First-principles data

[WC] AlNa₃CSe (space group Ima2) (remark: doubtful: it includes the strain energy of another functional's geometry): ΔH_f = -0.19 eV/atom
[PBE] ZnAl2P2I2 (space group C2): ΔH_f = -0.36 eV/atom
[PET-OMat-S (machine-learned potential)] InSc₄Y₂N₇ (space group R3m): ΔH_f = -1.56 eV/atom
[r2SCAN+D3(BJ)] PtZrS₂Se₂ (space group P-3m1) (remark: doubtful: it includes the strain energy of another functional's geometry): ΔH_f = -1.08 eV/atom
[PET-OMat-S (machine-learned potential)] Al₃Ag₂Y (space group P6/mmm): ΔH_f = -0.30 eV/atom
[PBEsol] B₃AlN₂P₂ (space group P3m1): ΔH_f = -0.57 eV/atom
[MACE-MPA-0 (machine-learned potential)] ZrSiO4 (space group P2): ΔH_f = -3.09 eV/atom [lab value: ZrSiO4 (I41/amd): formation enthalpy = -2035 kJ/mol, or -3.516 eV/atom (powder, 298 K, oxide melt solution calorimetry)]
[revPBE] NiCoTiSi₃ (space group R3m) (remark: doubtful: it includes the strain energy of another functional's geometry): ΔH_f = -0.47 eV/atom
[PBE+D3(BJ)] GaSbTe₃ (space group Cc) (remark: doubtful: it includes the strain energy of another functional's geometry): ΔH_f = -0.08 eV/atom
[SCAN] Sn5Pb7Si4 (space group P3m1) (remark: doubtful: it includes the strain energy of another functional's geometry): ΔH_f = 0.29 eV/atom
[PBE+D3(BJ)] Lu2GaAlO6 (space group C2/m): ΔH_f = -2.94 eV/atom
[PBEsol] CsSnI2Br perovskite (space group P4/mmm): ΔH_f = -1.19 eV/atom